F5HgSr (C2/c); HSE06; calculated Eg (direct): 1.30 eV; calculated band gap including spin-orbit coupling: 1.31 eV
Cd2Rb2Se2Te (C2/m); r²SCAN+rVV10; calculated Eg (direct): 0.70 eV; calculated band gap including spin-orbit coupling: 0.64 eV
Cl2FrH (Immm); HSE06; calculated Eg (direct): 6.33 eV; calculated band gap including spin-orbit coupling: 6.32 eV; calculated lowest direct bandgap including spin-orbit interaction: 6.32 eV
AgS4UY (Imma); HSE06; calculated Eg (direct): 1.84 eV
As3LaMg3 (R-3); r²SCAN+rVV10; calculated Eg (direct): 1.87 eV
F6FrVZn (Imma); HSE06; calculated Eg (direct): 3.73 eV; calculated band gap including spin-orbit coupling: 3.71 eV
ClHORa (Pnma); HSE06; calculated Eg (direct): 6.17 eV; calculated band gap including spin-orbit coupling: 6.06 eV; calculated lowest direct bandgap including spin-orbit interaction: 6.06 eV
S4SnTl2U (P2/m); HSE06; calculated Eg (direct): 1.67 eV
C9H12Cl2CuN4 (P-1); HSE06; calculated Eg (direct): 3.26 eV
InO4V (I41/amd); r2SCAN; calculated Eg (direct): 3.01 eV
RaMg2H6 (P4/mmm); HSE06; calculated Eg (direct): 4.12 eV; calculated band gap including spin-orbit coupling: 3.26 eV; calculated lowest direct bandgap including spin-orbit interaction: 4.13 eV
As4Ba3Na4 (Immm); HSE06; calculated Eg (direct): 0.76 eV; calculated band gap including spin-orbit coupling: 0.53 eV
CsS4SiSm (P212121); HSE06 (remark: 4f levels left out); calculated Eg (direct): 3.84 eV
InO6RhSr2 (Fm-3m); HSE06; calculated Eg (direct): 1.42 eV
CaEuFeNbO6 (F-43m); HSE06; calculated Eg (direct): 0.60 eV
CrLiO6Si2 pyroxene (P21/c); HSE06; calculated Eg (direct): 5.31 eV
beta-O3Te; HSE06; calculated Eg (direct): 2.95 eV; calculated band gap including spin-orbit coupling: 2.94 eV; calculated lowest direct bandgap including spin-orbit interaction: 2.95 eV [expt.: band gap 3.25 eV (VF3-type rhombohedral (phase I, beta-O3Te), powder)]
In2ZrF6 (P-3m1); r2SCAN; calculated Eg (direct): 2.38 eV
O12Rb2RuTe3 (R-3m); HSE06; calculated Eg (direct): 2.27 eV
PtC10N2H8Br2Cl2 (P-1); HSE06; calculated Eg (direct): 3.30 eV; calculated band gap including spin-orbit coupling: 2.99 eV; calculated lowest direct bandgap including spin-orbit interaction: 3.01 eV
MgTe (Cmcm); HSE06; calculated Eg (direct): 3.30 eV; calculated band gap including spin-orbit coupling: 3.06 eV; calculated lowest direct bandgap including spin-orbit interaction: 3.12 eV [expt.: MgTe (F-43m): band gap 3.6 eV, band gap 3.5 eV (quoted in the Experimental column of Table 1)]
HNaO4Se (P21/c); HSE06; calculated Eg (direct): 5.86 eV; calculated band gap including spin-orbit coupling: 5.84 eV
Na6O5Sn (I4mm); HSE06; calculated Eg (direct): 3.44 eV; calculated band gap including spin-orbit coupling: 3.44 eV; calculated lowest direct bandgap including spin-orbit interaction: 3.44 eV
Lu2MnNiO6 (P21/c); HSE06; calculated Eg (direct): 3.39 eV [expt.: band gap 1.56 eV (UV-visible absorption)]